MgO4S in F-43m, No. 216 by GGA-PBEsol -> V/N 19.8 Å³/atom [measured: MgO4S (Pnma): volume = 11.30 Å³/atom (4 K, diffraction)]
Ru-Ag-Sn compound RuAgSn4 in Fmmm, No. 69, Ru_i[0], 24-atom cell, from the pure elements by vdW-DF2 (remark: doubtful: it includes the strain energy of another functional's geometry) -> ΔE_f 1.70 eV
Ta2VMoC2 (tantalum vanadium molybdenum carbide) in P3m1, No. 156, Zr_V, 1 in 4 by r²SCAN+rVV10 (remark: doubtful: the average over energy may be far from the value at the Fermi level itself, and can even change the other way) -> density of electronic states g(E) within roughly 0.4 eV on either side of the Fermi level 0.397 states/eV per atom
Ti-Ir-Ga compound TiIr2Ga in P4/mmm, No. 123, Sn_Ga, 1 in 8 by optB88-vdW (remark: doubtful: it includes the strain energy of another functional's geometry) -> ΔE_sub 1.72 eV
Ru-Fe-Al compound Ru4FeAl5 in P4/mmm, No. 123, (110)-oriented surface, 4.2 Å film by GGA-PBEsol -> density of electronic states g(E) within roughly 0.2 eV on either side of the Fermi level 1.112 states/eV per atom, spin polarization near the Fermi level 4.30 %, largest local spin magnetic moment μ_spin 2.225 Bohr magnetons
IrO2 in P42/mnm, Cd substituting for Ir, 1 in 8 by r²SCAN -> unit-cell parameter a 4.529 angstrom, c-axis length 3.196 angstrom, average distance from the dopant site to its 6 nearest neighbors 2.142 angstrom, change in average atomic volume 2.971 %
Zr2GaC in R3m, (11-20) surface, 4.9 Å film by HSE -> workfunction 3.25 eV
rhombohedral AlLaO3 in R-3c, No. 167, Na_La, 1 in 8 by r²SCAN -> calculated largest energy gap near the Fermi level 4.617 eV, calculated highest occupied to lowest unoccupied eigenvalue gap 0.000 eV [measured: undoped AlLaO3 (perovskite, R-3c): band gap = 5.6 eV]
δ-Pd2Al3 in P-3m1, Pb substituting for Pd, 5.56% Pb by GGA-PBEsol -> density of electronic states g(E) within roughly 0.4 eV on either side of the Fermi level 0.221 states/eV per atom
TiV3S8 (titanium vanadium sulfide) in Immm, No. 71 by MS-PBEl (remark: doubtful: it includes the strain energy of another functional's geometry) -> formation energy referenced to the P42/mnm phases of TiS2 and VS2 12.02 meV per atom
GaAl3N3As in P3m1, (11-20) surface, 8.2 Å film by HSE -> ionisation energy 4.51 eV
K2NaIrH6 in Fm-3m, Cd substituting for Ir, 1 in 4 by MS2 -> total spin moment m_s of the cell 1 Bohr magnetons, largest local spin magnetic moment μ_spin 0.079 Bohr magnetons
ordered GeSe0.5Te0.5 in Pmc21, No. 26, nanosheet, 2 layers by MS1 (remark: doubtful: the cells may differ in a second way, such as a distortion that only some of them made, so their differences needn't come from the stated change) -> calculated minimum direct band gap 0.675 eV
Ga4AlAsSb4 in Cm by evGW@r²SCAN -> calculated largest energy gap near the Fermi level 1.008 eV, calculated highest occupied to lowest unoccupied eigenvalue gap 1.008 eV
Nb4BSi in P4/mcc, (101) surface, 7.6 Å film by HSE -> workfunction 3.51 eV
NaCaCrH6 (sodium calcium chromium hydride) in F-43m, No. 216, Ni_Cr, 1 in 4 by GGA-PBEsol (remark: doubtful: the moment doesn't fit the electron count, so bands are partly filled on this k-mesh) -> total spin moment m_s of the cell 8.148 Bohr magnetons, largest local spin magnetic moment μ_spin 1.929 Bohr magnetons